DFT results

Experimentally, unstrained PbHfO3 (perovskite, Pbam) has a band gap of 3.4 eV (optical measurement). DFT-HSE06 predicts that lead hafnate in #160 (-1% (0001) biaxial strain) has a calculated energy gap of 4.10 eV.
Experimentally, GeO2 (P42/mnm) has a bulk modulus of 265 GPa (rutile, single crystal, isothermal, K' assumed 4, diamond anvil cell XRD). MACE-MPA-0 (machine-learned potential) gives tetragonal germanium oxide a bulk modulus B of 204 GPa.